- PrRh2B2 [Fddd]: PBE compression modulus 167 GPa
- BiAl2AsO6 [P-3]: r²SCAN+rVV10 compression modulus 52 GPa
- CrB2 [P6_3/mmc], without spin polarization: r2SCAN compression modulus 278 GPa; vs observed: CrB2 (P6/mmm): bulk modulus = 228 GPa
- NaBeAlF6 [F-43m]: r2SCAN compression modulus 119 GPa
- LaTe [P63/mmc]: r2SCAN compression modulus 55 GPa; vs observed: LaTe (Fm-3m): bulk modulus = 60.6 GPa
- C15 YNi2, without spin polarization: PBE compression modulus 118 GPa
- geikielite (MgTiO3) [R-3]: r2SCAN compression modulus 179 GPa; vs observed: bulk modulus = 161 GPa (single crystal, high-pressure single-crystal X-ray diffraction)
- MgNiRuGe [F-43m]: r2SCAN compression modulus 171 GPa
- LuZn5 [P6/mmm]: r2SCAN compression modulus 96 GPa
- ThMnNi4 [F-43m]: r2SCAN compression modulus 149 GPa
- SrLaCrO4 [I4mm]: r2SCAN compression modulus 157 GPa
- B2 YbMg, without spin polarization: PBE compression modulus 28 GPa